With PET-OMat-S (machine-learned potential), we obtain for InGaPSb (R3m, rhombohedral) (uniaxial strain ∥ [0001]: +1.2%) a ΔE vs. the undeformed cell of 1.045 meV/atom and a uniaxial stress (tension positive) of 0.998 GPa.

Calculations on ScTa5 (Cmmm, orthorhombic) with DFT-PBEsol yield a DOS within ~0.2 eV of E_F of 1.463 states/eV per atom, a G_H of 52.58 GPa, a Young's modulus (Voigt–Reuss–Hill average) of 142.5 GPa, a Hill-averaged Poisson ratio of 0.355, a longitudinal sound speed in the polycrystalline material of 4.026 km s⁻¹ and a transverse acoustic velocity v_T in polycrystalline form of 1.909 km s⁻¹.

With vdW-DF-cx, we obtain for Nb3CuAu2Zn6 (Cmmm) (-3.6% uniaxial strain along [010]) a V/N of 15.1 Å^3/atom.

In the lab, unstrained Fe3Ga (Pm-3m) shows a volume of 12.45 Å³/atom (diffraction). Calculations on L12 Fe3Ga (Pm-3m, cubic) (under biaxial strain of +1% in the (001) plane) with PET-OMat-S (machine-learned potential) yield a V/N of 12.3 Å^3/atom.

With DFT-PBEsol, we obtain for CdBe3S3Se (Pmm2, orthorhombic) (uniaxial strain ∥ [100]: -3%) a V/N of 16.9 Å^3/atom.

With DFT-HSE06, we obtain for IrRh2Al3 (Cmmm, orthorhombic) an E_f of -1.30 eV per atom.

With PET-OMat-S (machine-learned potential), we obtain for Ca2Ga2Al2Se7S (Pm, monoclinic) a V/N of 26.6 Å^3/atom.

Calculations on CdY4Zn2Al (R-3m, rhombohedral) with PET-OMAD-S (machine-learned potential) yield a single-crystal elastic constant C44 of 24.76 GPa, a Hill-averaged Poisson ratio of 0.288, a longitudinal sound speed in the polycrystalline material of 4.156 km s⁻¹, a transverse acoustic velocity v_T in polycrystalline form of 2.268 km s⁻¹ and a Debye temperature derived from elastic moduli of 264.8 K.

With DFT (LDA), we obtain for Sn2Si3Ge5 (R3m, rhombohedral) a lowest optical phonon frequency at Γ (imaginary shown as negative) of 39.99 1/cm.

In experiments on Al0.40Ga0.60As (alloy, F-43m), the band gap is 1.92 eV (film, 296 K, band-edge photoluminescence peak energy, composition by AES). With DFT (LDA), we obtain for Ga3Al2As5 (I-4m2, tetragonal) a calculated energy gap of 0.94 eV.

Calculations on SrPdBr6 (R-3m, rhombohedral) with rev-vdW-DF2 (remark: without LO-TO splitting) yield a highest optical phonon frequency at Γ of 233 1/cm.

Calculations on RaCd2Sb2 (P-3m1) (at 2 GPa) with DFT-HSE06 yield a lattice parameter a of 4.776 angstrom, a unit cell dimension c of 8.210 angstrom, a mass density of 7.110 g/cc, a mean NN distance of 3.012 angstrom, a minimum distance from Sb to its nearest neighbors of 2.883 angstrom and a distance from Sb to its farthest first-shell neighbor of 2.961 angstrom.